Ni3Tl2S2 (space group No. 166), (10-10) in-plane biaxial strain of -3% by PET-OMAD-S (machine-learned potential) => volume per atom 16 Å³/atom
FeRuVO6 (space group No. 102) by PBE+U => volume per atom 11 Å³/atom
K2Ag2SeTe (space group No. 99) by PET-MAD-S 1.6 (machine-learned potential) => volume per atom 28 Å³/atom
AlB2N3 (space group Fmm2) by rev-vdW-DF2 => volume per atom 11 Å³/atom
Ga3AlN3Sb (space group Pmm2) by DFT-r2SCAN => volume per atom 16 Å³/atom
ZrSnSe4 (space group No. 115) by PET-MAD-S 1.6 (machine-learned potential) => volume per atom 26 Å³/atom
Nb2CN (space group No. 123) by LAK => volume per atom 12 Å³/atom
rock-salt NaBr, (111) in-plane biaxial strain of -1.5% by DFT-PBE => volume per atom 27 Å³/atom [experimental value: unstrained NaBr (Fm-3m): volume = 26.64 Å³/atom (diffraction)]